Calculated properties

| Compound | Space group | Theory | Result | expt. |
|---|---|---|---|---|
| tetragonal ZrOSe | P4/nmm, no. 129 | hybrid DFT (HSE06) | calculated Eg (direct) 1.32 eV; calculated band gap including spin-orbit coupling 1.16 eV | - |
| cubic Be₂O(NO₃)₂ | Pa3̄, no. 205 | hybrid DFT (HSE06) | calculated Eg (direct) 3.26 eV; density ρ 2.38 g/cm³; energy above the convex hull of competing phases 188 meV/atom | - |
| monoclinic PbFe₂O₄ | P2₁, no. 4 | hybrid DFT (HSE06) | calculated Eg (direct) 3.95 eV; density ρ 5.78 g/cm³; energy above the convex hull of competing phases 9 meV/atom | - |
| triclinic La₁₂Cu₅AlSi₃Te₃S₂₅ | P1, no. 1 | hybrid DFT (HSE06) | calculated Eg (direct) 2.36 eV; calculated band gap including spin-orbit coupling 2.13 eV | - |
| Cu5InO4 | P2/c | DFT (r2SCAN) | calculated Eg (direct) 0.14 eV | - |
| triclinic Cu₃NiO₆ | P1, no. 1 | r2SCAN+U | calculated Eg (direct) 0.32 eV | - |
| tetragonal ZrSiO₄ | I4₁/amd, no. 141 | DFT (r2SCAN) | calculated Eg (direct) 5.46 eV | - |
| cubic Mg₆SiO₈ | Fm3̄m, no. 225 | hybrid DFT (HSE06) | calculated Eg (direct) 6.86 eV | - |
| orthorhombic Cs₂S₂ | Immm, no. 71 | hybrid DFT (HSE06) | calculated Eg (direct) 2.95 eV; calculated band gap including spin-orbit coupling 2.70 eV | - |
| orthorhombic BaLaMnF₇ | Pna2₁, no. 33 | r2SCAN+U | calculated Eg (direct) 4.85 eV | - |
| rhombohedral La₂S₃ | R3̄c, no. 167 | r2SCAN+rVV10 | calculated Eg (direct) 3.10 eV | La2S3 (γ, Th3P4-defect structure, I-43d): optical gap = 2.9 eV |
| orthorhombic BePN₂ | Aea2, no. 41 | hybrid DFT (HSE06) | calculated Eg (direct) 4.09 eV | - |
| tetragonal Na₇VO₆ | P4₂/nnm, no. 134 | hybrid DFT (HSE06) | calculated Eg (direct) 2.87 eV | - |
| monoclinic ZnGe₂MoO₈ | P2, no. 3 | hybrid DFT (HSE06) | calculated Eg (direct) 3.65 eV | - |
| tetragonal TiSi₂N₄ | I4̄2d, no. 122 | hybrid DFT (HSE06) | calculated Eg (direct) 3.29 eV | - |
| MnFeO2(OH) | P63mc | r2SCAN+U+rVV10 | calculated Eg (direct) 1.22 eV | - |
| monoclinic ordered In₀.₂₅Al₀.₇₅N | P2₁, no. 4 | DFT (r2SCAN) | calculated Eg (direct) 3.11 eV | - |
| rhombohedral AgSbS₂ | R3̄m, no. 166 | DFT (r2SCAN) | calculated Eg (direct) 1.09 eV | AgSbS2 (miargyrite, monoclinic, Cc): band gap = 1.72 eV (powder, diffuse reflectance spectroscopy) |
| (KrF2)(ClF5) | P212121 | hybrid DFT (HSE06) | calculated Eg (direct) 5.15 eV | - |
| trigonal Cd₂AuSbS₄ | P3̄m1, no. 164 | hybrid DFT (HSE06) | calculated Eg (direct) 1.70 eV | - |
| monoclinic Sr₂LaTaO₆ | P2₁, no. 4 | hybrid DFT (HSE06) | calculated Eg (direct) 5.97 eV; calculated band gap including spin-orbit coupling 5.76 eV | - |
| rhombohedral Cu₂FeSc₃O₇ | R3m, no. 160 | r2SCAN+U | calculated Eg (direct) 1.05 eV | - |
| triclinic NaTaWN₄ | P1̄, no. 2 | r2SCAN+rVV10 | calculated Eg (direct) 1.49 eV | - |
| rhombohedral Ba₄TiIr₂O₁₂ | R3̄m, no. 166 | hybrid DFT (HSE06) | calculated Eg (direct) 2.31 eV | - |